DFT results

With r2SCAN+rVV10, we obtain for TiO2 (space group Pmmn) (remark: doubtful: it includes the strain energy of another functional's geometry) an E_f of -3.32 eV atom⁻¹. Experimentally, TiO2 (phase not stated) has a formation enthalpy of -944.7 kJ/mol (298 K). Calculations on InGa4Al3P8 (space group R3m) with HSE06 yield an E_f of -0.56 eV atom⁻¹. With PBEsol+D3, we obtain for rhombohedral Ca3Al2Te6 (space group R3) (-3% biaxial strain in the (0001) plane) a cell volume per atom of 33.8 Å³ per atom. With PBEsol, we obtain for orthorhombic C2GeSi7 (space group Imm2) (remark: without LO-TO splitting) a maximum zone-center phonon frequency (no LO-TO splitting) of 615 cm-1. With PET-OMat-S (machine-learned potential), we obtain for orthorhombic ScSn (space group Cmcm) a cell volume per atom of 24.0 Å³ per atom. Calculations on monoclinic Au2Ga2TeSe3 (space group C2) with r2SCAN yield a conduction-band effective mass of 0.07 mₑ. Calculations on orthorhombic dicalcium silicate (space group Fddd) with MACE-MPA-0 (machine-learned potential) yield a cell volume per atom of 13.6 Å³ per atom. Experimentally, Ca2SiO4 (P21/c) has a volume of 12.32 Å³/atom (diffraction). With PET-MAD-S 1.6 (machine-learned potential), we obtain for hexagonal TiAl2 (space group P6_222) (on the lattice of TiSi2) (remark: without LO-TO splitting) a maximum zone-center phonon frequency (no LO-TO splitting) of 463 cm-1. Calculations on monoclinic CaZrSn2O7 (space group C2) with PBEsol yield an isotropic shear modulus μ (Hill approximation) of 29.26 GPa, a Hill-averaged Young's modulus of 80.04 GPa, a Poisson's ratio (Voigt–Reuss–Hill average) of 0.368, a polycrystalline longitudinal sound velocity of 5.421 km/s and a speed of sound (shear waves, polycrystal) of 2.479 km/s. With PET-OMAD-S (machine-learned potential), we obtain for tetragonal Sr2Br3Cl (space group P-4m2) a speed of sound (shear waves, polycrystal) of 1.579 km/s and a Debye temperature (elastic) of 168.0 K. Calculations on monoclinic Ru2Co (space group C2/c) with PBEsol+DMFT yield a largest long-lived d-shell local moment in the paramagnetic state of 0.396 Bohr magnetons, a largest instantaneous d-shell moment m_inst of 1.574 Bohr magnetons and a QP mass enhancement of 1.482. With GW (G₀W₀@r2SCAN), we obtain for tetragonal Sn3GeO8 (space group P-4m2) (+2% biaxial strain in the (110) plane) a calculated VBM–CBM gap of 2.82 eV. Calculations on orthorhombic MgZnSnO4 (space group Imma) with DD-r2SCANH+SOC yield a calculated VBM–CBM gap of 5.26 eV. With PBEsol, we obtain for orthorhombic ZrW2MoSi8 (space group Pmmm) an electron-phonon resistivity at 300 K of 17.1 uOhm cm. Calculations on Zr2SiAsTe2 (space group P-4m2) with r2SCAN+rVV10 yield a near-Fermi-level density of states (DOS, window half-width ≈ 0.2 eV) of 0.232 states/eV per atom. Calculations on monoclinic AuAgSn4 (space group P2/m) with HSE06 yield a lowest ω_opt(Γ) (< 0 if imaginary) of 20.60 cm-1. With optB88-vdW, we obtain for hexagonal MgSn5 (space group P-62m) (+1.5% uniaxial strain along [0001]) a calculated VBM–CBM gap of 0.00 eV. With PET-OMat-S+D3(BJ) (machine-learned potential), we obtain for InGa2AlO6 (space group R-3) (at 2.5 GPa) a cell volume per atom of 10.6 Å³ per atom. Calculations on tetragonal Sr2PdLiN (space group P4/mmm) with r2SCAN yield a near-Fermi-level density of states (DOS, window half-width ≈ 0.2 eV) of 0.093 states/eV per atom. With r2SCAN+D3(BJ), we obtain for orthorhombic ScZnGaO4 (space group Imma) a cell volume per atom of 11.0 Å³ per atom. Calculations on monoclinic IrSiSe (space group P2_1/c) with HSE06 yield a calculated smallest direct gap of 1.845 eV. With PBEsol, we obtain for orthorhombic Pb2SbAsO4I2 (space group Amm2) an orientationally averaged effective hole mass (harmonic average) of 0.990 mₑ, an isotropic shear modulus μ (Hill approximation) of 12.57 GPa, a Hill-averaged Young's modulus of 34.73 GPa, a Γ-point frequency of the computational cell's topmost phonon branch of 542.6 cm-1, a Poisson's ratio (Voigt–Reuss–Hill average) of 0.382 and a polycrystalline longitudinal sound velocity of 2.976 km/s. With r2SCAN, we obtain for trigonal In5GaP6 (space group P3m1) an orientationally averaged effective hole mass (harmonic average) of 0.211 mₑ. With r2SCAN, we obtain for triclinic Mg3Hf4Zr2 (space group P-1) (at 2 GPa) a lattice parameter a of 5.512 Å, a unit-cell parameter b of 5.514 Å, a c of 7.844 Å, a theoretical density of 8.013 g cm⁻³, a mean nearest-neighbor separation of 3.069 Å and a shortest Mg nearest-neighbour distance of 3.171 Å. Calculations on LaScCu2Ga2 (space group P-3m1) (at 3 GPa) with rMS-RPBEl yield a calculated VBM–CBM gap of 0.00 eV. With PBEsol, we obtain for monoclinic Pb5S4Se (space group C2/m) an E_f of -0.56 eV atom⁻¹. With HISS+SOC, we obtain for cubic Cs3OI (space group Pm-3m) (on the lattice of Rb3OI) a calculated smallest direct gap of 2.124 eV. Calculations on monoclinic BaSrMgB2O6 (space group Cm) with PBEsol yield a Debye temperature (elastic) of 444.7 K. Calculations on cubic palladium monosilicide (space group Pm-3m) with LDA yield a near-Fermi-level density of states (DOS, window half-width ≈ 0.2 eV) of 0.332 states/eV per atom and an average Fermi velocity of 9.372 10⁵ m/s. Calculations on SrCu2SiS4 (space group I-42m) with PET-MAD-S 1.6 (machine-learned potential) yield a cell volume per atom of 19.6 Å³ per atom. Calculations on monoclinic Pd4InGaAl4 (space group C2/m) (at 6 GPa) with PBEsol (remark: without LO-TO splitting) yield a maximum zone-center phonon frequency (no LO-TO splitting) of 358 cm-1. Calculations on tetragonal Mg4PdSn (space group I422) with HSE06 (remark: without LO-TO splitting) yield a maximum zone-center phonon frequency (no LO-TO splitting) of 254 cm-1.